Calculations on Mo₂CF₂ [P-3m1, No. 164] with r2SCAN+D4 yield a G-modulus of 53 GPa and a Young's modulus (Y) of 135 GPa.
Calculations on Cu₃Ta₇O₁₉ [P-1, No. 2] with r2SCAN+U yield a G-modulus of 77 GPa and a Young's modulus (Y) of 208 GPa.
With r²SCAN, we obtain for VGe2 [P6222] a G-modulus of 114 GPa and a Young's modulus (Y) of 271 GPa.
Calculations on Ni₄(SeO₃)₂ClF₃ [Pc, No. 7] with r²SCAN yield a G-modulus of 46 GPa and a Young's modulus (Y) of 116 GPa.
With r²SCAN, we obtain for Al₆As₄O₁₅ [C2/c, No. 15] a G-modulus of 38 GPa and a Young's modulus (Y) of 98 GPa.
With r²SCAN, we obtain for Ta₉Ir₈AuIn₂Sn₇ [I-4m2, No. 119] a G-modulus of 80 GPa and a Young's modulus (Y) of 210 GPa.
With r2SCAN+U, we obtain for TiWO₅ [P-1, No. 2] a G-modulus of 75 GPa and a Young's modulus (Y) of 191 GPa.
With r²SCAN, we obtain for SrNd₂B₁₅H₂ [I4/mmm, No. 139] a G-modulus of 84 GPa and a Young's modulus (Y) of 211 GPa.
With r²SCAN, we obtain for Co₃Cu₂Al₉ [P6₃/mmc, No. 194] a G-modulus of 87 GPa and a Young's modulus (Y) of 213 GPa.
With r2SCAN+rVV10, we obtain for Ba7Sn4Sb3O21 [R-3m] a G-modulus of 92 GPa and a Young's modulus (Y) of 230 GPa.
Calculations on Cu₂WO₄ [R-3, No. 148] with r²SCAN yield a G-modulus of 19 GPa and a Young's modulus (Y) of 52 GPa.
Calculations on Gd3Al5O12 [Ia-3d] with r²SCAN yield a G-modulus of 109 GPa and a Young's modulus (Y) of 273 GPa.
With r²SCAN, we obtain for CoMn₂N₃ [P-3m1, No. 164] a G-modulus of 138 GPa and a Young's modulus (Y) of 349 GPa.
Calculations on chromium tantalate [P-42₁m, No. 113] with r2SCAN+U yield a G-modulus of 116 GPa and a Young's modulus (Y) of 298 GPa. In the lab, CrTaO4 (alloy, P42/mnm) shows a shear modulus of 107 GPa and a Young's modulus of 268 GPa.
With r2SCAN+rVV10, we obtain for BeInAlSiAs4 [I-4] a G-modulus of 47 GPa and a Young's modulus (Y) of 117 GPa.
With r2SCAN+U, we obtain for trititanium pentoxide [C2/m, No. 12] a G-modulus of 58 GPa and a Young's modulus (Y) of 153 GPa.
Calculations on GeSiTe [Cmcm, No. 63] with r2SCAN+D4 yield a G-modulus of 21 GPa and a Young's modulus (Y) of 53 GPa.
Calculations on Ca2LuSe2S [P-3m1] with r²SCAN yield a G-modulus of 45 GPa and a Young's modulus (Y) of 110 GPa.
Calculations on Lu₄GeMo₃O₁₄ [R3, No. 146] with r2SCAN+U yield a G-modulus of 97 GPa and a Young's modulus (Y) of 248 GPa.
Calculations on W₃TeO₁₂ [R-3, No. 148] with r2SCAN+U yield a G-modulus of 100 GPa and a Young's modulus (Y) of 203 GPa.
With r2SCAN+rVV10, we obtain for ordered Mg₀.₄Cd₀.₂Zn₀.₄Se [Imm2, No. 44] a G-modulus of 20 GPa and a Young's modulus (Y) of 55 GPa.
With r²SCAN, we obtain for Mg6NbO8 [Cmme] a G-modulus of 90 GPa and a Young's modulus (Y) of 229 GPa.
Calculations on ordered Cs₁.₅K₀.₅ReN₃ [Cmc2₁, No. 36] with r²SCAN yield a G-modulus of 14 GPa and a Young's modulus (Y) of 36 GPa.
With r²SCAN, we obtain for ordered TlAgHg₀.₅Zn₁.₅As₂Se₆ [P1, No. 1] a G-modulus of 10 GPa and a Young's modulus (Y) of 26 GPa.
Calculations on CoAlO₃ [R-3, No. 148] with r2SCAN+U yield a G-modulus of 161 GPa and a Young's modulus (Y) of 401 GPa.
Calculations on lanthanum phosphide [P6₃/mmc, No. 194] with r²SCAN yield a G-modulus of 44 GPa and a Young's modulus (Y) of 110 GPa.
Calculations on Ir₂Si₃S₃ [R-3, No. 148] with r2SCAN+rVV10 yield a G-modulus of 95 GPa and a Young's modulus (Y) of 235 GPa.
With r²SCAN, we obtain for β-yttrium disilicate a G-modulus of 62 GPa and a Young's modulus (Y) of 164 GPa. Experimentally, it has a shear modulus of 65 GPa and a Young's modulus of 188 GPa (beta (type C), ceramic, 300 K, nanoindentation).
With r²SCAN, we obtain for Hf₃NH₃ [R3m, No. 160] a G-modulus of 71 GPa and a Young's modulus (Y) of 189 GPa.
With r²SCAN, we obtain for Ba₄Au₃Sn₂₀ [R3m, No. 160] a G-modulus of 15 GPa and a Young's modulus (Y) of 40 GPa.
With PBEsol, we obtain for Mg₂NiAl₃ [P6₃/mmc, No. 194] a G-modulus of 52 GPa and a Young's modulus (Y) of 130 GPa.
With r2SCAN+rVV10, we obtain for Cs2KSb [F-43m] a G-modulus of 8 GPa and a Young's modulus (Y) of 20 GPa.